## Au2AsPSe8 in P-4
MACE-MPA-0 (machine-learned potential) results
remark: doubtful: it relaxed to a cell whose proportions differ from the given one's by over 8%
min. optical phonon freq. at Γ (imag. as negative): -33.19 cm⁻¹

## GeF$_{4}$ in I$\bar{4}$3m, at 3 GPa
HSE06+D3 results
remark: doubtful: two programs disagree under rev-vdW-DF2
cell volume per atom: 14 A^3/atom
experimental value: GeF4 (I-43m) at ambient pressure: volume = 16.50 Å³/atom (diffraction)

## Hf$_{2}$FeIn in P4/mmm
r²SCAN results
remark: doubtful: it relaxed to a cell whose proportions differ from the given one's by over 8%
cell volume per atom: 19 A^3/atom

## Cd5S2Te3 in R-3m
r²SCAN results
E$_{form}$: -0.5 eV atom⁻¹

## CaZrN$_{2}$ in P4/nmm
HSE06 results
theoretical electronic band gap: 2.6 eV

## ScAlTa$_{2}$O$_{8}$ in I$\bar{4}$
r²SCAN results
mass density: 7.602 g/cc
mean NN distance: 1.885 Å
cell parameter a: 4.885 Å
lattice constant c: 10.28 Å
average nearest-neighbor distance at the 8-coordinate Sc site: 2.237 Å

## MgSn$_{2}$Cl$_{6}$ in C2/m
r²SCAN results
mean electronic dielectric constant ε$_{∞}$: 3.740
n$_{∞}$ (orientational average): 1.934

## WAlO$_{4}$ in C2/m, (100) plane strained biaxially by +3%
r2SCAN-L results
theoretical electronic band gap: 1.2 eV

## C18H18Cl2N2O2 in P-1, -3% biaxial strain in the (010) plane, other dimensions held
r2SCAN+D3(BJ) results
directionally averaged hole effective mass (harmonic mean): 2.635 m₀
strain-induced change in total energy: 1.728 meV/atom
average in-plane stress (σ$_{xx}$ + σ$_{yy}$)/2 (tensile > 0): -1.093 GPa

## Ti2Rh in I4/mmm, -1.5% uniaxial strain along [001]
r²SCAN results
average strain perpendicular to the loading direction: 0.445 %

## C14H10N4O4 in P-1
DSH results
theoretical electronic band gap: 6.6 eV

## Co$_{4}$Al$_{3}$Si in P4/mmm
PBEsol results
orbital part of the moment on the most strongly magnetic element: 0.007 Bohr magnetons
ν$_{H}$: 0.274
polycrystalline longitudinal elastic wave velocity v$_{l}$: 7.292 km s⁻¹
transverse elastic wave velocity in the polycrystal: 4.072 km s⁻¹
Debye temperature (elastic): 606.1 K

## MgLu$_{2}$SiO$_{6}$ in R$\bar{3}$
LDA results
remark: doubtful: it includes the strain energy of another functional's geometry
E$_{form}$: -3.5 eV atom⁻¹

## La$_{2}$P in I4/mmm, (001) plane strained biaxially by -1.5%
r²SCAN results
strain along the (001) plane normal: 0.921 %

## TiS$_{2}$Br$_{2}$ in C2/m, keeping the ZrS$_{2}$Br$_{2}$ lattice
HSE06+D3 results
theoretical electronic band gap: 2.0 eV

## SrAlB$_{2}$O$_{6}$ in R$\bar{3}$, at 2 GPa
r2SCAN+rVV10 results
DOS near E$_{F}$ (about ±0.2 eV): 0.769 states/eV per atom